tetragonal BaTiO3 (P4mm) (+1% equibiaxial strain in (100)) was studied in r2SCAN+SOC, where its atomic volume equals 13 Å3/atom. As measured, unstrained BaTiO3 (P4mm) has a volume of 12.81 Å³/atom (298 K, diffraction).
Within PET-OMAD-S (machine-learned potential), MoRuN2 (P3m1) (at 20 GPa) is found to have an atomic volume of 9 Å3/atom.
tetragonal Fe9CoPd2 (P4/mmm) (+1.5% equibiaxial strain in (001)) was studied in DFT-PBEsol, where its atomic volume equals 12 Å3/atom.
trigonal Sn3C (P3m1) was studied in vdW-DF, where its atomic volume equals 27 Å3/atom.
hexagonal SiGeC2 (P-6m2) was studied in DFT (LDA), where its atomic volume equals 14 Å3/atom.
Within optB88-vdW, orthorhombic Ti2CuAl (Cmmm) (external pressure of 2 GPa) is found to have an atomic volume of 15 Å3/atom.
orthorhombic Zn5SSe3Te (Imm2) was studied in DFT-PBE, where its atomic volume equals 24 Å3/atom.
Within MACE-MPA-0+D3(BJ) (machine-learned potential), tetragonal Al4NPAs2 (I-4) is found to have an atomic volume of 18 Å3/atom.
monoclinic Nb2NAsO (P2/m) (external pressure of 2 GPa) was studied in MACE-MPA-0 (machine-learned potential) (remark: doubtful: it relaxed to a cell whose proportions differ from the given one's by over 8%), where its atomic volume equals 19 Å3/atom.
trigonal Sn7Ge3Si2 (P3m1) (-0.8% axial strain in the [1-100] direction) was studied in GFN1-xTB (tight binding), where its atomic volume equals 29 Å3/atom.
trigonal InAl2N2As (P3m1) was studied in DFT-PBEsol, where its atomic volume equals 16 Å3/atom.
orthorhombic HfSnS4 (Cmmm) was studied in MACE-MPA-0 (machine-learned potential), where its atomic volume equals 23 Å3/atom.
Within DFT-PBE, α-GaAsO4 (P3121) is found to have an atomic volume of 15 Å3/atom. Experimentally, GaAsO4 (P3121) has a volume of 13.61 Å³/atom (173 K, diffraction).
hexagonal WMoN2 (P63/mmc) was studied in PET-OMat-S (machine-learned potential), where its atomic volume equals 10 Å3/atom.
trigonal SnSiO4 (P321) was studied in SevenNet-0 (machine-learned potential), where its atomic volume equals 20 Å3/atom.
rhombohedral ZrNb5N6 (R32) was studied in DFT-PBEsol, where its atomic volume equals 11 Å3/atom.
cubic K2YCuI6 (Fm-3m) was studied in PET-OMat-S (machine-learned potential), where its atomic volume equals 41 Å3/atom.
tetragonal TaRuN (P4/nmm) was studied in r2SCAN+rVV10, where its atomic volume equals 12 Å3/atom.
trigonal HfZrN2 (P-3m1) (-1.5% axial strain in the [11-20] direction) was studied in MACE-MPA-0 (machine-learned potential), where its atomic volume equals 12 Å3/atom.
monoclinic LiCu3Al4O8 (C2) (-1.5% equibiaxial strain in (010)) was studied in rigid-ion Morse (force field), where its atomic volume equals 10 Å3/atom.
Within LAK, trigonal GePb4C (P3m1) is found to have an atomic volume of 31 Å3/atom.
Within DFT (r2SCAN), rock-salt RbBr (Fm-3m) is found to have an atomic volume of 42 Å3/atom. Measurements on it find a volume of 40.65 Å³/atom (diffraction).
Within AM05, cubic perovskite BaZrO3 (+1% equibiaxial strain in (110)) is found to have an atomic volume of 15 Å3/atom. In the lab, unstrained BaZrO3 (Pm-3m) shows a volume of 14.73 Å³/atom (diffraction).
Within vdW-DF-cx, cubic SnTe is found to have an atomic volume of 32 Å3/atom. Experimentally, it has a volume of 31.11 Å³/atom (diffraction).
hexagonal Ru2B3 (P63/mmc) was studied in DFT-PBEsol, where its atomic volume equals 9 Å3/atom. When it is measured, the volume is 9.36 Å³/atom (diffraction).
Ca2ZnN2 (I4/mmm) was studied in PBEsol+D3(BJ), where its atomic volume equals 15 Å3/atom. In experiments on Ca2ZnN2 (I4/mmm), the volume is 16.26 Å³/atom (diffraction).
Within CHGNet 0.3.0 (machine-learned potential), orthorhombic PdNiGeSi (Pmn21) is found to have an atomic volume of 14 Å3/atom.
Within MACE-MPA-0 (machine-learned potential), orthorhombic InGaAlN3 (Cmc21) is found to have an atomic volume of 13 Å3/atom.
Within GFN1-xTB (tight binding), hexagonal WMoS2Se2 (P-6m2) (-0.5% equibiaxial strain in (0001)) (remark: doubtful: it relaxed to a cell whose proportions differ from the given one's by over 8%) is found to have an atomic volume of 18 Å3/atom.
Hg4SSe3 (P3m1) (+1.2% biaxial strain in the (0001) plane) was studied in PET-OMAD-S (machine-learned potential), where its atomic volume equals 28 Å3/atom.
Within DFT (LDA), rhombohedral Hg2AsBr (R3m) is found to have an atomic volume of 30 Å3/atom.
Within revPBE, trigonal Ni2NBr (P3m1) (external pressure of 15 GPa) is found to have an atomic volume of 13 Å3/atom.